First-principles data

| Formula | Symmetry | Case | Functional | Remark | Result | experiment |
|---|---|---|---|---|---|---|
| SnGe3Si2N8 | #6 | - | MACE-MPA-0 (machine-learned potential) | - | bulk elastic modulus 167 GPa | - |
| zinc-blende GaP | F-43m | +1.2% biaxial strain in the (001) plane | GW (G0W0@PBE) | - | calculated bandgap 1.99 eV | unstrained GaP (sphalerite, F-43m): band gap = 2.24 eV (298 K) |
| MgSn2O4 | #74 | - | DFT (LDA) | - | unit-cell edge length a 6.212 angstrom; cell length b 6.928 angstrom; lattice parameter c 8.724 angstrom; crystal density 5.763 g/cm^3; mean nearest-neighbour (NN) spacing 2.084 angstrom | - |
| NbPtS2Se2 | P3m1 | - | rev-vdW-DF2 | - | ΔHf -0.69 eV/atom | - |
| Ti5AlSiC3 | #160 | - | vdW-DF-C09 | - | volume per atom 12.6 A^3/atom | - |
| HfTi3Si4 | #26 | - | PW91 | - | electronic density of states near the Fermi level (within about 0.4 eV) 0.385 states/eV per atom | - |
| GaBAsSb | #156 | - | MACE-MPA-0 (machine-learned potential) | - | ΔHf 0.20 eV/atom | - |
| YAlGa2N4 | R3m | - | DFT-PBEsol | - | calculated minimum vertical band gap 1.351 eV | - |
| MgHgCl4 | #115 | at 1 GPa | PBE+D3(BJ) | - | unit-cell edge length a 4.293 angstrom; lattice parameter c 7.813 angstrom; crystal density 4.228 g/cm^3; mean nearest-neighbour (NN) spacing 2.461 angstrom; minimum distance from Mg to its nearest neighbors 2.393 angstrom; longest Mg–neighbour distance in the first coordination sphere 2.393 angstrom | - |
| Hf2Zr2N3 | R3m | -1.5% biaxial strain in the (10-10) plane | AM05 | - | electronic density of states near the Fermi level (within about 0.2 eV) 0.535 states/eV per atom | - |
| BiPb2TaO6 | Fm-3m | - | LAK | - | calculated bandgap 0.97 eV | - |
| BiPSeTe2 | - | isolated sheet | DFT (LDA) | doubtful | EA 4.63 eV | - |
| hexagonal delafossite ScCuO2 | - | -1.6% equibiaxial strain in (0001) | rigid-ion Morse (force field) | - | volume per atom 12.4 A^3/atom | unstrained ScCuO2 (P63/mmc): volume = 12.77 Å³/atom (50 K, diffraction) |
| Sn3PbGe4Si4 | #8 | +0.5% axial strain in the [010] direction | DFT-PBEsol | - | electronic density of states near the Fermi level (within about 0.4 eV) 0.067 states/eV per atom; ΔE vs. the undeformed cell 0.166 meV per atom; applied uniaxial stress (σ > 0 for tension) 0.474 GPa | - |
| Zr2CN | C2/m | +1.2% biaxial strain in the (001) plane | PET-MAD-S 1.6 (machine-learned potential) | - | volume per atom 12.8 A^3/atom | - |
| SnSiGe2 | #115 | -1% axial strain in the [100] direction | DFT (LDA) | - | lattice parameter c 5.813 angstrom; crystal density 5.066 g/cm^3; mean nearest-neighbour (NN) spacing 2.456 angstrom; minimum distance from Ge to its nearest neighbors 2.412 angstrom; longest Ge–neighbour distance in the first coordination sphere 2.582 angstrom; avg. transverse strain εT 0.228 % | - |
| TiMo2CrB4 | #38 | - | DFT (r2SCAN) | - | total magnetic moment per atom 0.23 μB per atom | - |
| Hg2SSe | #166 | - | DFT-PBE | - | Debye characteristic temperature from elastic data 159.0 K | - |
| Au3P | P-3m1 | - | RPBE | - | electronic density of states near the Fermi level (within about 0.2 eV) 0.305 states/eV per atom | - |
| Ca2ZrTaO6 | #123 | - | SevenNet-0 (machine-learned potential) | without LO-TO splitting | highest phonon wavenumber at q = 0 (without LO–TO splitting) 688 1/cm | - |
| ScAlO3 | #12 | -0.75% equibiaxial strain in (001) | DFT (LDA) | - | longest O–neighbour distance in the first coordination sphere 2.254 angstrom; out-of-plane strain normal to (001) 0.539 % | - |
| In3Al2P4Sb | #8 | - | DFT-PBEsol | - | crystal density 4.295 g/cm^3; mean nearest-neighbour (NN) spacing 2.460 angstrom; unit-cell edge length a 21.38 angstrom; cell length b 4.136 angstrom; lattice parameter c 5.847 angstrom; interaxial angle β in the conventional cell 105.6 deg | - |
| GaAl2SbAs2 | #119 | at 4 GPa | r2SCAN+D3(BJ) | - | electron effective mass m* 0.35 m0 | - |
| fluorite-type CoSi2 | - | -1% equibiaxial strain in (111) | GFN1-xTB (tight binding) | without LO-TO splitting | highest phonon wavenumber at q = 0 (without LO–TO splitting) 346 1/cm | - |